Calculations on orthorhombic Ag<sub>2</sub>Te<sub>2</sub>O<sub>7</sub> (Imma) with r2SCAN yield an average Bader volume of Ag of 17.9 Å^3, an average Bader volume of Te of 8.8 Å^3 and an average Bader volume of O of 12.6 Å^3.
With r2SCAN, we obtain for tetragonal SrScPt<sub>2</sub> (P4/mmm) a mean net atomic charge of Sr from Bader analysis of 1.31 e, a mean net atomic charge of Sc from Bader analysis of 1.69 e and a mean net atomic charge of Pt from Bader analysis of -1.50 e.
With r²SCAN+rVV10, we obtain for monoclinic SiBiP (Cc) a reflectance (λ = 450 nm) of 43 %, a reflectance (λ = 550 nm) of 36 %, a reflectance (λ = 633 nm) of 30 % and a reflectance (λ = 650 nm) of 29 %.
Calculations on monoclinic GdCl<sub>3</sub>·6H<sub>2</sub>O (P2/c) with r²SCAN+rVV10 yield a mean net atomic charge of Gd from Bader analysis of 2.28 e, a mean net atomic charge of O from Bader analysis of -1.25 e, a mean net atomic charge of H from Bader analysis of 0.62 e and a mean net atomic charge of Cl from Bader analysis of -0.74 e.
With r²SCAN+rVV10, we obtain for monoclinic HfSe<sub>3</sub> (P2<sub>1</sub>/m) a hole mass along the b-axis of 0.30 m₀, an a-axis hole effective mass of 1.8 m₀ and a m<sub>h</sub>* (⊥ ab plane) of 3.4 m₀. Experimentally, it has a hole mass of 0.27 m_e (along b, nano-ARPES).
With r²SCAN+U shifted to the HSE06 gap, we obtain for triclinic Li<sub>2</sub>MnCrF<sub>6</sub> (P1) a static index of refraction (electronic only) of 1.46, a high-frequency dielectric constant of 2.14, a n(589 nm) of 1.47, a long-wavelength birefringence of 0.006, a Δn(589 nm) of 0.007 and an Abbe's number of 77.
Calculations on triclinic CrNpO<sub>4</sub>(OH)<sub>2</sub> (P-1) with r2SCAN yield an E_above_hull of 98 meV per atom, a cohesive energy E<sub>c</sub> of 5.02 eV per atom, a crystal density of 6.14 g/cc and an E<sub>form</sub> (SOC) of -2.093 eV per atom.
Calculations on tetragonal CaCu<sub>4</sub>Si<sub>3</sub> (P4/mmm) with r2SCAN yield a shear modulus of 51.6 GPa, a Young's modulus of 134 GPa, a transverse contraction ratio of 0.30, a crystal density of 5.19 g/cc, a modulus of hydrostatic compression of 110 GPa and an A^U of 0.28.
Calculations on monoclinic Nb<sub>3</sub>S<sub>4</sub> (C2/m) with r2SCAN yield an average Bader volume of Nb of 13.5 Å^3 and an average Bader volume of S of 21.4 Å^3.
With r²SCAN shifted to the HSE06 gap, we obtain for NaLiO2 (P63/mmc) a direct absorption edge (α = 1 μm⁻¹) of 3.73 eV, a calculated blueshift of the absorption onset from the bandgap of 0.02 eV, a direct absorption edge (α = 10 μm⁻¹) of 6.65 eV, a direct absorption coefficient at 589 nm of 0.00 per μm and a photovoltaic efficiency limit of a 0.5 μm film from direct optical transitions of 0.4 %.
Calculations on cubic TaMn<sub>4</sub>Ga (F-43m) with r2SCAN yield a density of states at the Fermi level with spin-orbit coupling of 0.73 per eV per atom.
With r²SCAN+rVV10, we obtain for monoclinic MnSbTe<sub>2</sub>I (C2/m) a mean atomic volume of 31.5 Å³/atom.